Simulation summary

rhombohedral perovskite LaNiO3; r2SCAN; largest atom-resolved magnetic moment 0.98 μB; magnetisation μ_0M 0.21 T; magnitude of the spin polarization at the Fermi level 100 %; energy gain of the FM state over the most stable alternative spin configuration 12.6 meV per magnetic atom
TlCrCl3 in C2/c; r2SCAN; largest atom-resolved magnetic moment 3.37 μB; magnetisation μ_0M 0.00 T; energy gain of the FM state over the most stable alternative spin configuration -42 meV per magnetic atom
KFe4S5 in C2/m; r2SCAN; largest atom-resolved magnetic moment 3.11 μB; magnetisation μ_0M 0.00 T; energy gain of the FM state over the most stable alternative spin configuration -367 meV per magnetic atom
RbNiO2 in C2/m; r2SCAN; largest atom-resolved magnetic moment 0.86 μB; magnetisation μ_0M 0.00 T; energy gain of the FM state over the most stable alternative spin configuration -4 meV per magnetic atom
Mn9O8Cl2 in P-4m2; r2SCAN+U (remark: the magnetic order is undecided); largest atom-resolved magnetic moment 4.02 μB; magnetisation μ_0M 0.20 T; energy gain of the FM state over the most stable alternative spin configuration -164 meV per magnetic atom
MnF3 in Fm-3m; r2SCAN+U; largest atom-resolved magnetic moment 3.83 μB; magnetisation μ_0M 0.82 T; energy gain of the FM state over the most stable alternative spin configuration 91 meV per magnetic atom [measured: MnF3 (monoclinic, C2/c): ordered moment 4 μB (for Mn, 4.2 K)]
LuCrO3 in R3c; r2SCAN+U; largest atom-resolved magnetic moment 2.39 μB; magnetisation μ_0M 0.00 T; energy gain of the FM state over the most stable alternative spin configuration -14 meV per magnetic atom [measured: LuCrO3 (orthorhombic perovskite, Pnma): ordered moment 2.5 μB (for Cr, neutron diffraction)]
Mn2FeNi in P4/mmm; r2SCAN; largest atom-resolved magnetic moment 3.59 μB; magnetisation μ_0M 2.50 T; magnitude of the spin polarization at the Fermi level 51 %; energy gain of the FM state over the most stable alternative spin configuration 11 meV per magnetic atom
K5NiGe2O8 in Cc; r2SCAN+U (remark: the magnetic order is undecided); largest atom-resolved magnetic moment 0.80 μB; magnetisation μ_0M 0.04 T; energy gain of the FM state over the most stable alternative spin configuration 0.0 meV per magnetic atom
La2Mn2O3S2 in I4/mmm; r2SCAN; largest atom-resolved magnetic moment 3.90 μB; magnetisation μ_0M 0.00 T; energy gain of the FM state over the most stable alternative spin configuration -178 meV per magnetic atom
CuMn2Cr2O8 in Imm2; r2SCAN (remark: the magnetic order is undecided); largest atom-resolved magnetic moment 2.59 μB; magnetisation μ_0M 0.93 T; energy gain of the FM state over the most stable alternative spin configuration 0.0 meV per magnetic atom
AgBaF6 in C2/m; r2SCAN; largest atom-resolved magnetic moment 0.39 μB
LaSmSb in I4/mmm; r2SCAN (remark: 4f moments left out); largest atom-resolved magnetic moment 0.38 μB; magnetisation μ_0M 0.15 T; magnitude of the spin polarization at the Fermi level 6 %; energy gain of the FM state over the most stable alternative spin configuration 10 meV per magnetic atom
CrSeCl in I4_1md; PBE; largest atom-resolved magnetic moment 2.87 μB; magnetisation μ_0M 0.52 T; energy gain of the FM state over the most stable alternative spin configuration 36 meV per magnetic atom
EuO2H in R-3m; PBE; largest atom-resolved magnetic moment 6.03 μB; magnetisation μ_0M 1.32 T; magnitude of the spin polarization at the Fermi level 100 %; energy gain of the FM state over the most stable alternative spin configuration 25 meV per magnetic atom
GdRuOs in Imma; r2SCAN; largest atom-resolved magnetic moment 7.15 μB; magnetisation μ_0M 1.33 T; magnitude of the spin polarization at the Fermi level 10 %
Na3Fe2O2S2 in C2/c; r2SCAN; largest atom-resolved magnetic moment 3.29 μB; magnetisation μ_0M 0.00 T; energy gain of the FM state over the most stable alternative spin configuration -189 meV per magnetic atom
ScTiSe2 in P-3m1; r2SCAN; largest atom-resolved magnetic moment 1.38 μB; magnetisation μ_0M 0.00 T; magnitude of the spin polarization at the Fermi level 0.0 %; energy gain of the FM state over the most stable alternative spin configuration -100.7 meV per magnetic atom
double perovskite Bi2FeCrO6; r2SCAN+U; largest atom-resolved magnetic moment 3.93 μB; magnetisation μ_0M 0.19 T; energy gain of the FM state over the most stable alternative spin configuration -29.3 meV per magnetic atom
KNi2MnCrF12 in Pmm2; r2SCAN+U; largest atom-resolved magnetic moment 2.58 μB; magnetisation μ_0M 0.50 T; energy gain of the FM state over the most stable alternative spin configuration 8 meV per magnetic atom
NiTa2O6 in P42/mnm; PBE; largest atom-resolved magnetic moment 1.55 μB; magnetisation μ_0M 0.00 T; energy gain of the FM state over the most stable alternative spin configuration -14 meV per magnetic atom [measured: ordered moment 1.93 μB (tri-rutile, for Ni, 2 K, neutron powder diffraction)]
FeCoTlAs2 in P4/nmm; r2SCAN; largest atom-resolved magnetic moment 2.81 μB; magnetisation μ_0M 0.00 T; magnitude of the spin polarization at the Fermi level 0.0 %; energy gain of the FM state over the most stable alternative spin configuration -119.5 meV per magnetic atom
CoRuP in P-62m; r2SCAN+rVV10; largest atom-resolved magnetic moment 1.02 μB; magnetisation μ_0M 0.51 T; magnitude of the spin polarization at the Fermi level 26 %; energy gain of the FM state over the most stable alternative spin configuration 24 meV per magnetic atom
GdFe2Ge2 in I4/mmm; r2SCAN (remark: the magnetic order is undecided); largest atom-resolved magnetic moment 7.07 μB; magnetisation μ_0M 1.71 T; magnitude of the spin polarization at the Fermi level 5 %; energy gain of the FM state over the most stable alternative spin configuration 3 meV per magnetic atom
LiNiPtO4 in Imma; r2SCAN+U (remark: the magnetic order is undecided); largest atom-resolved magnetic moment 1.10 μB; magnetisation μ_0M 0.00 T; energy gain of the FM state over the most stable alternative spin configuration -0.5 meV per magnetic atom
UPdAs in P6_3/mmc; r2SCAN (remark: the magnetic order is undecided); largest atom-resolved magnetic moment 2.64 μB; magnetisation μ_0M 0.00 T; magnitude of the spin polarization at the Fermi level 0.0 %; energy gain of the FM state over the most stable alternative spin configuration -1 meV per magnetic atom
LiMnO2 in Pmmn; r2SCANh; largest atom-resolved magnetic moment 3.23 μB; magnetisation μ_0M 0.00 T; energy gain of the FM state over the most stable alternative spin configuration -104 meV per magnetic atom [measured: ordered moment 3.69 μB (for Mn, at 11 K, by neutron diffraction, on a powder)]
Mn3SiN4 in I-42m; r2SCAN; largest atom-resolved magnetic moment 3.48 μB; magnetisation μ_0M 0.40 T; magnitude of the spin polarization at the Fermi level 91 %; energy gain of the FM state over the most stable alternative spin configuration -248.4 meV per magnetic atom
NaCoF3 in Pnma; r2SCAN+U; largest atom-resolved magnetic moment 2.64 μB; magnetisation μ_0M 0.00 T; energy gain of the FM state over the most stable alternative spin configuration -30 meV per magnetic atom [measured: ordered moment 3.4 μB (for Co, 4.2 K)]
CrVO4 in I4_1md; r2SCAN; largest atom-resolved magnetic moment 2.21 μB; magnetisation μ_0M 0.60 T; energy gain of the FM state over the most stable alternative spin configuration 14 meV per magnetic atom [measured: CrVO4 (CrVO4 type, Cmcm): ordered moment 2.1 μB (for Cr, neutron diffraction)]
BaFe2O4 in P-31m; PBE; largest atom-resolved magnetic moment 3.15 μB; magnetisation μ_0M 0.00 T; energy gain of the FM state over the most stable alternative spin configuration -672 meV per magnetic atom [measured: BaFe2O4 (gamma, stuffed tridymite, orthorhombic Cmc2_1, Cmc21): ordered moment 3.74 μB (for Fe, 300 K, neutron powder diffraction)]
V3O5(OH) in Pmn2_1; r2SCAN; largest atom-resolved magnetic moment 1.21 μB; magnetisation μ_0M 0.51 T; magnitude of the spin polarization at the Fermi level 100 %; energy gain of the FM state over the most stable alternative spin configuration 82 meV per magnetic atom